Cd₂ZnS₂Se(010) surface [Imm2], 12.1 Å slab | GGA-PBEsol | ionization energy: 5.72 eV
MnCo₃(111) surface [Pm3̄m], 5.9 Å slab | PET-OMat-S (machine-learned potential) | surface energy: 2.34 J/m2
hexagonal WSi₂, neutral F interstitial defect (Fᵢ), W-rich case, periodic cell with 27 atoms | GGA-PBEsol (remark: doubtful: the cell isn't fully relaxed) | formation energy: 2.66 eV
Hf2CSi [Imm2] | r²SCAN | formation energy: -0.34 eV/atom
SnO₂(0001) surface [P3₂21], 10.4 Å slab | GGA-PBEsol | electron affinity: 5.60 eV; vs measured: SnO2 (P42/mnm): electron affinity = 4.8 eV
SeS₂ [C2] | PBE+D4 | calculated band gap: 1.20 eV
C1b MnPtSn | r²SCAN | density of states within about 0.4 eV of the Fermi level: 0.492 states/eV per atom | spin polarisation near the Fermi level: -20.72 % | largest spin moment on one atom: 4.076 μB; vs measured: ordered moment = 3.52 μB (cubic half-Heusler, for Mn, 2 K, powder neutron diffraction)
GeSi3O8 [Cmmm], P substituting for O (site 1 of 3), 1 in 16 | GGA-PBEsol | net spin moment of the cell: 1 μB | largest spin moment on one atom: 0.339 μB
beta-Ga2O3 [C2/m], (100) surface, 6.0 Å film | optB88-vdW (remark: doubtful: it includes the strain energy of another functional's geometry) | surface energy: 0.73 J/m2
NaMnP [P4/nmm], S substituting for P (S_P), dopant: S, 25% | GGA-PBEsol | density of states within about 0.4 eV of the Fermi level: 0.609 states/eV per atom | spin polarisation near the Fermi level: -8.45 % | net spin moment of the cell: 6.331 μB | largest spin moment on one atom: 1.562 μB
Pd4Se [P-421c] | GGA-PBEsol | volume: 15.4 Å³/atom
NaTaO₃(100) surface [Cmcm], 10.8 Å slab | GGA-PBE | electron affinity: 3.54 eV
La₂Sb [I4/mmm] | r²SCAN | density of states within about 0.4 eV of the Fermi level: 1.098 states/eV per atom
Sc₂Ni₂In(100) surface [P4/mbm], 10.6 Å slab | GGA-PBE (remark: doubtful: it includes the strain energy of another functional's geometry) | surface energy: 1.44 J/m2
Cu2SnMoS6 [R3], neutral Mo-on-Cu antisite (6-fold site), 30-atom cell | GGA-PBE | density of states within about 0.4 eV of the Fermi level: 0.453 states/eV per atom
TaMoCN [P6̄m2] | r²SCAN | formation energy: -0.55 eV/atom